| crystal | space group | method | volume [Å³ per atom] | experiment |
|---|---|---|---|---|
| Ti$_{4}$TaNb$_{3}$Te$_{4}$ | I4mm, tetragonal | rev-vdW-DF2 | 21.0 | - |
| Pt$_{2}$AgZn$_{2}$ | P4/mbm, tetragonal | PET-MAD-S 1.6 (machine-learned potential) | 15.5 | - |
| La4AuAg2Ga | R-3m | PBEsol | 26.0 | - |
| SrCaZn$_{2}$O$_{4}$ | Pmn2$_{1}$, orthorhombic | rigid-ion Morse (force field) | 13.0 | - |
| Zr2SiGeO8 | I-4m2 | HSE06 | 11.3 | - |
| Sc$_{2}$ZrO | Cmmm, orthorhombic | r2SCAN | 17.6 | - |
| GaNbO$_{4}$ (gallium orthoniobate) | I4$_{1}$md, tetragonal | SevenNet-l3i5 (machine-learned potential) | 11.4 | GaNbO4 (C2): volume 12.59 Å³/atom (diffraction) |
| TiV$_{2}$Cr | P4/mmm, tetragonal | r2SCAN | 13.7 | - |
| MgZr$_{5}$ScSn | Amm2, orthorhombic | PBEsol | 21.7 | - |
| Cu$_{6}$BiSbTe$_{8}$ | Amm2, orthorhombic | PBEsol | 27.5 | - |
| Cs4Hg4KRb3Te4 | P222, No. 16 | MACE-MPA-0 (machine-learned potential) | 42.8 | - |
| TlAlPo$_{2}$ | I4/mcm, tetragonal | HSE06 | 33.7 | - |